| Crystal | Space group | Case | Functional | Remark | Result | experimental value |
|---|---|---|---|---|---|---|
| orthorhombic tridymite (SiO2) | C222_1 | under biaxial strain of -0.5% in the (001) plane | DFT-r2SCAN | without LO-TO splitting | top zone-centre optical mode 1259 cm-1 | unstrained SiO2 (P42/mnm): highest zone-centre phonon = 966.2 cm⁻¹ (Raman) |
| HfPtS2Se2 | C2/m | - | HISS | - | calculated direct band gap 1.708 eV | - |
| In5GaSe3S3 | P3m1 | +2.25% biaxial strain in (0001), no Poisson relaxation | PET-OMAD-S+D3(BJ) (machine-learned potential) | - | minimum optical phonon frequency ω_min at the Γ point (imaginary modes negative) 17.98 cm-1 | - |
| Cs4AuI2Cl | P2/m | - | DFT-PBEsol | - | mean high-frequency relative permittivity 3.049; orientationally averaged refractive index in the long-wavelength limit 1.746 | - |
| MgScPtRh | F-43m | - | DFT (LDA) | without LO-TO splitting | top zone-centre optical mode 309 cm-1 | - |
| Ti2N | P-3m1 | sheared by +1.2% between the [11-20] and [1-100] axes | DFT-PBEsol | - | minimum optical phonon frequency ω_min at the Γ point (imaginary modes negative) 194.5 cm-1 | - |
| ScMnNiPt | F-43m | - | rMS-RPBEl | - | magnetization M 1.19 Bohr magnetons per atom | - |
| Nb2WTiC4 | Cm | - | r²SCAN+SOC | - | E_f -0.23 eV per atom | - |
| Rb6ICl5 | P-62m | - | optB88-vdW | doubtful: it includes the strain energy of another functional's geometry | enthalpy of mixing ΔH_mix from the P63/mmc end members RbI and RbCl 15.62 meV per atom | - |
| Rb2PBr5 | I4mm | - | DFT-r2SCAN | - | minimum optical phonon frequency ω_min at the Γ point (imaginary modes negative) 26.89 cm-1 | - |
| TaPbP | P4/nmm | - | DFT-r2SCAN | - | volume 20.3 Å^3/atom | - |
| Hf4AsPTe4 | C2/m | - | DFT-r2SCAN | doubtful: it includes the strain energy of another functional's geometry | enthalpy of mixing ΔH_mix from the R-3m end members Hf2PTe2 and Hf2AsTe2 0.744 meV per atom | - |
| Cd3Hg2S4Te | Imm2 | pressurized to 2 GPa | r²SCAN50 | - | calculated direct band gap 3.052 eV | - |
| Rb2HfClBr5 | I4mm | - | r²SCAN+D3(BJ) | - | calculated energy band gap 3.55 eV | - |
| Ti4ZrC4 | I4/m | - | GFN1-xTB (tight binding) | - | volume 11.2 Å^3/atom | - |
| Cu3VSe3Te | R3m | - | PET-OMAD-S+D3(BJ) (machine-learned potential) | - | E_f -0.29 eV per atom | - |
| Mg3ZnSeTe3 | Cm | under biaxial strain of +0.75% in the (100) plane | PET-OMAD-S (machine-learned potential) | - | minimum optical phonon frequency ω_min at the Γ point (imaginary modes negative) 34.92 cm-1 | - |
| CaMgC4 | Cmmm | - | PET-OMAD-S (machine-learned potential) | - | volume 14.8 Å^3/atom | - |
| W2IrCu | Cmmm | - | DFT-PBEsol | - | minimum optical phonon frequency ω_min at the Γ point (imaginary modes negative) 63.92 cm-1; electron-phonon coupling constant λ 0.491; conduction-electron mean free path at 300 K 6.527 nm | - |
| MgTiN2 | R-3m | +1% biaxial strain in the (0001) plane | MGGAC | - | calculated direct band gap 1.995 eV | - |
| Sr2BaAl | P4mm | - | AM05 | - | electronic DOS in a window of about ±0.2 eV centered on the Fermi energy 0.901 states/eV per atom; avg. Fermi velocity vF 2.923 10⁵ m/s | - |
| KHS | P2_1/m | +2.4% biaxial strain in (001), no Poisson relaxation | Hartree-Fock | - | calculated direct band gap 10.67 eV | - |
| TaVWRu | P4mm | - | DFT-r2SCAN | - | cell length a 3.112 Å; lattice parameter c 6.251 Å; mass per unit volume 14.18 g/cm³; average nearest-neighbor distance 2.667 Å; min. W–1NN distance 2.634 Å; largest W–ligand distance in the first coordination shell 3.252 Å | - |
| Fe3Si | Fm-3m | under uniaxial strain of -1.6% in the [001] direction | DFT-r2SCAN | - | minimum optical phonon frequency ω_min at the Γ point (imaginary modes negative) 237.0 cm-1 | - |
| Pb4AtI7 | Cm | - | rVV10 | - | volume 43.1 Å^3/atom | - |
| Hf2Mn3Fe | R-3m | - | HSEsol | - | magnetization M 1.81 Bohr magnetons per atom | - |
| Hg2AsI2 | P-1 | keeping the Hg2SbI2 lattice | PET-OMat-S+D3(BJ) (machine-learned potential) | without LO-TO splitting | top zone-centre optical mode 225 cm-1 | - |
| Ti2Al | P6_3/mmc | - | DFT (LDA) | - | volume 15.6 Å^3/atom | - |
| Ti2Si | I4/mcm | - | PBEsol+DMFT | - | maximum dynamically screened moment of a d shell in the paramagnetic state 0.078 Bohr magnetons; largest equal-time local magnetic moment of any d shell 1.645 Bohr magnetons; quasiparticle mass enhancement 1/Z 1.169 | - |
| AlScO3 | P2_1/m | - | DFT-PBEsol | - | E_f -3.26 eV per atom | - |
| MgBe5S2Te4 | P3m1 | +3% strain along [0001], no Poisson relaxation | r²SCAN+SOC | - | calculated energy band gap 0.81 eV | - |
| CaIrB | P-6m2 | - | PET-OMat-S (machine-learned potential) | without LO-TO splitting | top zone-centre optical mode 641 cm-1 | - |